First-principles data

| compound | symmetry | system | theory | remark | result | lab value |
|---|---|---|---|---|---|---|
| Ag3PS4 | Pmn21 | Te substituting for S (site 2 of 3), 1 in 16 | r²SCAN | - | theoretical largest gap near E_F 1.183 eV; theoretical HOMO-LUMO energy gap ΔE_HL 1.183 eV | undoped Ag3PS4 (Pmn21): band gap = 2.43 eV (powder, diffuse reflectance) |
| V2CoNi2Si4 | P3m1, no. 156 | (11-20) face, d_slab = 3.8 Å | r²SCAN | - | nearest-neighbor distance averaged over all atoms 2.291 angstrom; extent of the slab's atomic coordinates along the surface normal 2.133 angstrom; shortest interatomic distance 2.230 angstrom | - |
| Cs3RbNa2As2 | P3m1, no. 156 | (11-20) face, d_slab = 8.1 Å | HSE06 | - | theoretical E_gap 0.3 eV | - |
| BiInSb6Te12 | P1, no. 1 | - | HSE06+D3(BJ) | - | theoretical largest gap near E_F 0.421 eV; theoretical HOMO-LUMO energy gap ΔE_HL 0.421 eV | - |
| CaLaAsSe | R3m, no. 160 | (11-20) face, d_slab = 12.8 Å | GGA-PBEsol | - | VBM depth below vacuum 3.8 eV | - |
| Al5NP4 | I-4 | neutral N-on-P antisite, 30-atom cell, from the pure elements | BLYP+D3 | doubtful: it includes the strain energy of another functional's geometry | ΔE_f -0.9 eV | - |
| Mo2S3Te | - | sheet | HISS | doubtful | conduction band minimum below the vacuum level 4.8 eV | - |
| MnAl | - | slab cut parallel to the (100) plane, around 8 Å in thickness, indices relative to the ordered structure's axes, outermost Al exchanged for Sn | r²SCAN | - | mean density of states in a window of roughly ±0.2 eV centred on E_F 0.594 states/eV per atom; spin polarization near the Fermi level -34.26 %; largest on-site spin moment 3.681 μ_B | - |
| NbCr2Se6 | C2/m, no. 12 | - | rVV10 | - | heat of formation -0.5 eV per atom | - |
| CoPd | P-3m1, no. 164 | (10-10) face, d_slab = 4.6 Å | PET-OMat-S (machine-learned potential) | - | γ_surf 1.7 J/m2 | - |
| CePd2In | P63/mmc | - | r²SCAN | - | largest on-site spin moment 0.776 μ_B | ordered moment = 0.11 μB (for Ce, In NMR and NQR in the antiferromagnetic state) |
| NaBiZr2O6 | C2/m, no. 12 | - | GGA-PBEsol | - | theoretical largest gap near E_F 3.248 eV; theoretical HOMO-LUMO energy gap ΔE_HL 3.248 eV | - |
| La3Au2As4 | C2/m | - | MACE-MPA-0 (machine-learned potential) | - | bulk elastic modulus 63 GPa | - |
| Pb3Sn2S2Te3 | Cm, no. 8 | (010) face, d_slab = 4.4 Å | HISS+SOC | - | VBM depth below vacuum 5.1 eV | - |
| NiCu | Pnma, no. 62 | - | HSE06 | - | theoretical E_gap 0.0 eV | - |
| MnFe3 | P4/mmm, no. 123 | - | MACE-MPA-0 (machine-learned potential) | - | heat of formation 0.1 eV per atom | - |
| In3AlAs2Sb2 | R3m, no. 160 | - | GGA-PBEsol | - | G_Hill 23.08 GPa; VRH Young's modulus 60.03 GPa; elastic tensor component C11 82.84 GPa; elastic tensor component C12 36.11 GPa; elastic tensor component C13 29.72 GPa | - |
| LaFe2Si | R-3m | - | optPBE-vdW | doubtful: it includes the strain energy of another functional's geometry | heat of formation -0.3 eV per atom | - |
| YNbSi | P4/nmm, no. 129 | (100) face, d_slab = 5.9 Å | LDA | doubtful: it includes the strain energy of another functional's geometry | γ_surf 2.2 J/m2 | - |
| CoNi3 | Imm2 | - | PET-OMat-S (machine-learned potential) | - | bulk elastic modulus 194 GPa | - |
| MgZn6O7 | R3 | neutral Zn vacancy (site 1 of 2), 28-atom cell | DSH | doubtful | theoretical largest gap near E_F 1.691 eV | - |
| Hf5IrGa2 | Fmmm, no. 69 | V_Hf^0 (6-fold site), 32-atom supercell | GGA-PBEsol | - | mean density of states in a window of roughly ±0.4 eV centred on E_F 0.933 states/eV per atom | - |
| Cs2MnBr6 | Fm-3m, no. 225 | - | GGA-PBEsol | - | lowest optical phonon frequency at Γ (imaginary shown as negative) 43.38 cm-1 | - |
| Y3AuZn2 | P-3m1 | (11-20) surface, 5.0 Å film | HSE06 | - | mean density of states in a window of roughly ±0.2 eV centred on E_F 0.878 states/eV per atom | - |
| Ti2Cr2N3 | Fmmm | - | PBEsol+DMFT | - | largest lasting magnetic moment of any d shell in the paramagnetic regime 1.186 μ_B; largest equal-time local magnetic moment of any d shell 2.273 μ_B; mass enhancement m*/m 2.291 | - |
| WPt2Ni2 | C2/m, no. 12 | - | HSE06 | - | theoretical E_gap 0.0 eV | - |
| Pt5In2Ga | Pbam, no. 55 | - | r²SCAN+rVV10 | - | theoretical E_gap 0.0 eV | - |
| Ga4Al3P4As3 | R3m | neutral As-on-Ga antisite (site 3 of 4), 42-atom cell | HISS | - | theoretical largest gap near E_F 0.789 eV; theoretical HOMO-LUMO energy gap ΔE_HL 0.789 eV | - |
| PtAl4Ge | P4/mmm, no. 123 | (101) face, d_slab = 13.8 Å | MS1 | doubtful: it includes the strain energy of another functional's geometry | γ_surf 1.0 J/m2 | - |
| InRhO3 perovskite | - | (001) face, d_slab = 10.5 Å | r²SCAN | - | γ_surf 1.6 J/m2 | - |
| NaPt3O4 | Pm-3n, no. 223 | Sn_Pt, site fraction 1/12 | HSE06 | doubtful: it includes the strain energy of another functional's geometry | ΔE_sub -1.8 eV | - |
| TaNb14Rh | P4/mmm, no. 123 | V_Nb^0 (site 4 of 5), 32-atom supercell | r²SCAN | - | mean density of states in a window of roughly ±0.4 eV centred on E_F 1.004 states/eV per atom | - |